compound, space group, case, functional, remark, result, experiment
Sc4SbTe4(201) slab, No. 12, -, r2SCAN+rVV10, -, vacuum work function 4.22 eV, -
eta-Hf3N2, R-3m, -, DFT (r2SCAN), -, shear elastic modulus 151 GPa; Young's modulus 370 GPa, -
nickel platinum silicide Ni3PtSi4, No. 11, "(012) slab, spin-unpolarized", DFT (r2SCAN), -, vacuum work function 4.85 eV, -
YZnAsO, P4/nmm, -, hybrid DFT (HSE06), -, theoretical band gap Eg 1.81 eV, band gap 1.9 eV (optical)
cobalt silicide Co3Si, No. 194, (20-21) slab, DFT (r2SCAN), -, vacuum work function 4.58 eV, -
cesium lutetium cadmium telluride CsLuCdTe3, No. 63, -, "derived from HSE06, and from the study of doping limits (r2SCAN+rVV10, against HSE06's band edges)", -, energy difference between the n-type and p-type doping limits 2.05 eV, -
zirconium tantalum carbide ZrTa2C3, No. 164, "(01-12) slab, slab: large", DFT (r2SCAN), -, F adsorption energy (r2SCAN) -1.508 eV, -
Ru3Ir7, C2/m, (11-2) surface, RPBE, "on (11−2), next to Ir and Ru", dissociation barrier of adsorbed N2 (RPBE) 2.36 eV; dissociative adsorption barrier of gas-phase N2 (RPBE) 1.99 eV; DFT-RPBE energy of side-by-side N2 dissociation products 0.94 eV; ETS for N2 dissociation in RPBE 1.987 eV, -
TiC2O6, No. 14, -, "the study of doping limits (r2SCAN+rVV10, against HSE06's band edges)", -, n-type doping limit below the CBM -0.62 eV, -
intermetallic CaPd2In7, No. 139, -, DFT (r2SCAN), -, incompressibility 65 GPa, -
Ba3Sb2O, Pbam, -, r2SCAN+rVV10, -, density ρ 5.55 g/cc; signed distance to the hull of all other phases (positive above) -22 meV/atom; atomisation energy per atom 4.31 eV per atom, -
intermetallic Ag6AuSn(100) slab, No. 25, -, the study of adsorption in HSE06 (starting from r2SCAN+rVV10's structures), -, ΔE_H* (HSE06) 0.15 eV, -
magnesium mercury cadmium telluride Mg7HgCd24Te32, No. 42, (113) slab, DFT (r2SCAN), -, E_surf 0.40 J m-2, -
Ag3SbS3, No. 14, -, r2SCAN+rVV10, -, cell volume per atom 21.4 Å³ per atom, volume 21.49 Å³/atom (diffraction)
copper mercury gallium sulfide CuHg2GaS4, No. 82, -, hybrid DFT (HSE06), -, theoretical band gap Eg 1.02 eV, -
AgMg2GaS4, I-42m, -, hybrid DFT (HSE06), -, theoretical smallest direct gap 3.33 eV; bandgap calculated with spin–orbit coupling (SOC) 3.24 eV; density ρ 3.31 g/cc; signed distance to the hull of all other phases (positive above) 5 meV/atom, -
Y2Ni3In5, Cmc21, (010) surface, "BEEF-vdW, on RPBE's structures", -, adsorption energy ΔE_H calculated with the BEEF-vdW functional -0.27 eV; BEEF-vdW-computed energy of adsorption for CO -1.40 eV; ΔΔE_ads(H − CO) from DFT with BEEF-vdW 1.13 eV, -
CsSbSe2, No. 14, -, hybrid DFT (HSE06), -, theoretical smallest direct gap 2.12 eV; bandgap calculated with spin–orbit coupling (SOC) 1.89 eV, -
PbSb4Te7, No. 164, -, optB86b-vdW, -, density ρ 6.69 g/cc; signed distance to the hull of all other phases (positive above) 2 meV/atom, -
titanium manganese germanide Ti2Mn3Ge, No. 194, (11-20) slab, DFT (r2SCAN), -, E_surf 1.71 J m-2, -
sodium copper telluride NaCuTe2, No. 129, -, r2SCAN+rVV10, -, net magnetization 0.00 μ_B/atom, -
BaCaBi3, Pnna, (101) surface, DFT (r2SCAN), "on (101), N next to Ba and Ca, H to Bi", r2SCAN energy of NH3 fragments coadsorbed on neighboring sites 0.16 eV, -
α-MoZnO4, -, -, DFT (r2SCAN), -, theoretical band gap Eg 3.90 eV, "optical gap 3.96 eV (roughly, as the cut-off of a 2 mm thickness, at an unstated temperature, by optical transmission, on a single crystal)"
thallium antimonide TlSb, No. 186, -, r2SCAN+rVV10, -, shear elastic modulus 17 GPa; Young's modulus 44 GPa, -
Cu8In4Al4SbTe15, P1, -, HSEsol, -, net magnetization 0.00 μ_B/atom, -
Zn2SiO4 phase III, -, -, G₀W₀@r2SCAN (with r2SCAN's spin-orbit coupling added), -, smallest direct bandgap in single-shot GW (G₀W₀) with spin–orbit effects 5.84 eV; lowest direct bandgap relative to the fundamental bandgap (one-shot GW with spin-orbit interaction) 0.00 eV, -
NiHg2TeO6, No. 148, -, hybrid DFT (HSE06), -, cell volume per atom 11.8 Å³ per atom, -
ullmannite-type NiSbSe(100) slab, -, -, RPBE, "on (100), O next to Sb, H to Ni", dissociative adsorption barrier of gas-phase H2O (RPBE) 1.39 eV; ETS for H2O dissociation in RPBE 1.39 eV; DFT-RPBE energy of side-by-side H2O dissociation products 0.77 eV, -
cadmium zinc nickel oxide CdZn3Ni36O40, No. 2, -, hybrid DFT (HSE06), the magnetic order is undecided, maximum local magnetic moment 1.69 μ_B; volume magnetization μ0M 0.13 T; E(lowest non-FM order) − E(FM) -91 meV per magnetic atom, -
nickel ruthenium silicide Ni3RuSi4, No. 6, -, DFT (r2SCAN), -, formation enthalpy -0.52 eV per atom, -
Ca2Al2Ge3, C2/m, -, DFT (r2SCAN), -, cell volume per atom 22.7 Å³ per atom, -
trigonal GeSb4Te7, -, spin-unpolarized, r2SCAN+rVV10, -, shear elastic modulus 22.7 GPa; Young's modulus 55.6 GPa, -